ZnRu3Hf4 [P4/mmm] by DFT-LDA => near-Fermi-level density of states (DOS, window half-width ≈ 0.2 eV) 0.294 states/eV per atom
Sn2ZrS2Se4 [Cm], pressure: 2 GPa by ωB97X => theoretical energy gap 5.11 eV
cesium silver antimony chloride double perovskite [Fm-3m] by DFT (PBEsol) => atomic volume 29.5 Å³ per atom [lab value: volume 30.32 Å³/atom (213 K, diffraction)]
Cu3InSb2 [Cmcm] by DFT (PBEsol) => atomic volume 18.6 Å³ per atom